{"formula": "Ga2In2AsSb3", "sg": "Cm", "xc": "vdW-DF-cx", "volume [Å³/atom]": 30.9}
{"formula": "IrO2", "sg": "Pa-3", "xc": "SevenNet-0 (machine-learned potential)", "volume [Å³/atom]": 10.0, "measured": "IrO2 (P42/mnm): volume = 10.68 Å³/atom (diffraction)"}
{"formula": "SrBaTi2O6", "sg": "P4/mmm", "xc": "DFT-PBEsol", "volume [Å³/atom]": 12.1}
{"formula": "LiBiCl4", "sg": "C2/m", "xc": "PBE+D3(BJ)", "volume [Å³/atom]": 25.4}